DFT results

| compound | symmetry | system | theory | remark | ionization energy [eV] | experiment |
|---|---|---|---|---|---|---|
| Ge₂SSe | Pmc2₁ | 2D sheet, 2 ML | rVV10 | doubtful | 4.81 | Ge2SSe (alloy, Pnma): ionisation energy = 5.6 eV (XPS) |
| gallium antimonide | - | (110) slab, 4.3 Å slab | PBEsol | - | 4.85 | ionisation energy = 4.76 eV (single crystal, (110) face, photoelectric threshold) |